Calculated properties

A two-dimensional (2D) nanosheet of SbBiSeTe2 (two monolayers in the same orientation, tellurium above selenium) was studied in PBEsol+D3, where its calculated electronic band gap equals 0.33 eV.
A two-dimensional (2D) nanosheet of antimony telluride (bilayer, 0° twist, Te atop Te) was studied in PBE+D3(BJ), where its calculated electronic band gap equals 0.55 eV.
tetragonal Ti4CoNiCu2 (P4mm) (superlattice with 1/1 periodicity) was studied in MS2, where its calculated electronic band gap equals 0.00 eV.
Experimentally, W0.5Mo0.5S2 (alloy, P63/mmc) has a band gap of 1.4 eV (photoluminescence at ambient conditions). Within GFN1-xTB (tight binding), hexagonal ordered W0.5Mo0.5S2 (P-6m2) (remark: doubtful: it relaxed to a cell whose proportions differ from the given one's by over 8%) is found to have a calculated electronic band gap of 0.93 eV.